Computed values

- ordered Ta$_3$Al$_{0.5}$Ga$_{0.5}$ (space group Amm2): BEEF-vdW (remark: doubtful: it includes the strain energy of another functional's geometry) E$_f$ -0.13 eV/atom
- intermetallic MoFe$_2$Pt$_3$ (space group P4/mmm), -0.8% isotropic strain within the (001) plane: EAM (force field) mean atomic volume 13.8 A^3/atom
- intermetallic NiAuPd$_3$Ga (space group P-6m2): r2SCAN meta-GGA mean atomic volume 14.8 A^3/atom
- thortveitite-type indium digermanate: HLE17 calculated bandgap 2.74 eV; vs experimental value: band gap 4.43 eV
- Ti3SeTe5 (space group P3m1), on the lattice of Zr3SeTe5: rev-vdW-DF2 calculated bandgap 0.00 eV
- intermetallic Sc$_4$RuPd$_2$Zn (space group R-3m): r2SCAN+rVV10 near-Fermi-level density of states (DOS, window half-width ≈ 0.2 eV) 0.526 states/eV per atom
- PtPd2Al (space group P4/mmm): HSE06 hybrid DFT calculated bandgap 0.00 eV
- In6AlP5Sb2 (space group R3m): GFN1-xTB (tight binding) mean atomic volume 27.0 A^3/atom
- intermetallic CuIn$_3$Bi$_3$ (space group Fmm2): PET-OMAD-S (machine-learned potential) (remark: doubtful: it relaxed to a cell whose proportions differ from the given one's by over 8%) wavenumber of the lowest-lying optical phonon at the Brillouin zone centre (negative if imaginary) -34.02 1/cm
- Zn$_2$TiO$_4$ (dizinc titanate) (space group P4$_3$22), -0.75% isotropic strain within the (001) plane: rigid-ion Morse (force field) mean atomic volume 10.6 A^3/atom; vs experimental value: unstrained Zn2TiO4 (P4322): volume 10.81 Å³/atom (diffraction)
- intermetallic Ni$_4$Cu$_5$Al$_3$ (space group P3m1): r2SCAN meta-GGA near-Fermi-level density of states (DOS, window half-width ≈ 0.4 eV) 0.450 states/eV per atom
- intermetallic Ti$_7$Ni$_6$ (space group R-3m), +0.75% isotropic strain within the (0001) plane: r2SCAN meta-GGA strain perpendicular to the (0001) plane -0.698 %
- intermetallic Sr$_2$AuZn (space group P2$_1$/m), +0.75% isotropic strain within the (001) plane: r2SCAN meta-GGA maximum distance from Zn to its first-shell neighbors 2.693 Å, strain perpendicular to the (001) plane -0.945 %
- RuSb (space group Pnma), +1.6% biaxial strain in the (010) plane: DFT (PBEsol) mean atomic volume 18.2 A^3/atom; vs experimental value: unstrained RuSb (Pnma): volume 18.15 Å³/atom (diffraction)
- SrRuTeO$_6$ (space group P312), ε$_{biax}$ = -2.25% in the (0001) plane, all other strains zero: SCAN net magnetization 0.22 Bohr magnetons per atom
- AlGaSSe$_2$ (space group Cm), 57% unlike-species pairs, Cm ordering: PET-OMAD-S (machine-learned potential) E$_f$ -0.73 eV/atom
- C$_5$H$_5$NTe$_3$ (space group P-1), +1.2% isotropic strain within the (001) plane: HISS calculated E$_g$ (direct) 1.185 eV
- Sr$_2$NF (strontium nitride fluoride) (space group Fd-3m): SevenNet-l3i5+D3(BJ) (machine-learned potential) (remark: without LO-TO splitting) maximum zone-center phonon frequency (no LO-TO splitting) 418 1/cm
- intermetallic NbIr$_3$ (space group P6$_3$/mmc): BEEF-vdW E$_f$ -0.62 eV/atom
- stannite-type Cu$_2$ZnSiTe$_4$, [110] axis strained uniaxially by -1.5%: HSE06 hybrid DFT calculated bandgap 1.01 eV; vs experimental value: unstrained Cu2ZnSiTe4 (tetragonal, I-42m): band gap 1.47 eV
- intermetallic Ni$_2$CuAl$_5$ (space group Imm2), in the Ni$_2$AgAl$_5$ lattice: AM05 near-Fermi-level density of states (DOS, window half-width ≈ 0.2 eV) 0.435 states/eV per atom
- La2CuAu3Sn4 (space group P-4m2), +0.8% biaxial strain in the (110) plane: r2SCAN meta-GGA near-Fermi-level density of states (DOS, window half-width ≈ 0.2 eV) 0.373 states/eV per atom, E$_{strain}$ 1.139 meV per atom, mean in-plane stress (negative in compression) 1.022 GPa
- Ti2W2C3 (space group R3m): MACE-MPA-0 (machine-learned potential) elastic stiffness constant C$_{44}$ 43.61 GPa, Voigt-Reuss-Hill Poisson ratio ν$_{VRH}$ 0.351, longitudinal sound velocity v$_l$ (polycrystalline) 5.883 km s⁻¹, aggregate shear-wave velocity V$_S$ 2.820 km s⁻¹, Θ$_D$ (elastic) 422.1 K
- Cr2Ir (space group Cmcm): N12 near-Fermi-level density of states (DOS, window half-width ≈ 0.2 eV) 1.275 states/eV per atom
- molybdenum silicide (Mo$_3$Si$_2$) (space group P4/mbm): DFT (PBEsol) elastic stiffness constant C$_{33}$ 318.7 GPa, elastic stiffness constant C$_{44}$ 159.4 GPa, Voigt-Reuss-Hill Poisson ratio ν$_{VRH}$ 0.325, longitudinal sound velocity v$_l$ (polycrystalline) 6.771 km s⁻¹, aggregate shear-wave velocity V$_S$ 3.450 km s⁻¹, Θ$_D$ (elastic) 476.8 K
- HfSiO4 (space group I41/amd), -0.5% uniaxial strain along [001]: r2SCAN meta-GGA (remark: doubtful) effective mass of electrons 3.33 m_e
- CdSnAs$_2$ (cadmium tin diarsenide) (space group Ama2), -1.5% isotropic strain within the (001) plane: r2SCAN meta-GGA lattice parameter a 8.557 Å, b lattice parameter 8.537 Å, cell length c 12.35 Å, volumetric mass density 5.608 g/cm3, mean nearest-neighbour (NN) spacing 2.600 Å, shortest Sn–neighbor distance in the first coordination shell 2.535 Å; vs experimental value: unstrained CdSnAs2 (chalcopyrite, I-42d): density 5.72 g/cm³
- nickel sulfide (Ni$_3$S) (space group C2/m), at p = 15 GPa: optB88-vdW near-Fermi-level density of states (DOS, window half-width ≈ 0.2 eV) 0.862 states/eV per atom
- 4Hb-tantalum(IV) sulfide, [1-100] axis strained uniaxially by -1.5%: rMGGAC near-Fermi-level density of states (DOS, window half-width ≈ 0.4 eV) 0.495 states/eV per atom
- PtPd5 (space group P-62m): MACE-MPA-0 (machine-learned potential) G$_H$ 47.32 GPa, Hill-averaged Young's modulus 129.1 GPa, elastic stiffness constant C$_{11}$ 224.8 GPa, elastic stiffness constant C$_{12}$ 142.1 GPa, elastic stiffness constant C$_{13}$ 103.6 GPa, elastic stiffness constant C$_{33}$ 272.5 GPa
- Au7Ni (space group I4/mmm): r2SCAN meta-GGA near-Fermi-level density of states (DOS, window half-width ≈ 0.2 eV) 0.407 states/eV per atom
- Ba2MnO3 (space group P-3m1), at 4 GPa: LDA+U largest single-site spin moment (m$_{max}$) 4.707 Bohr magnetons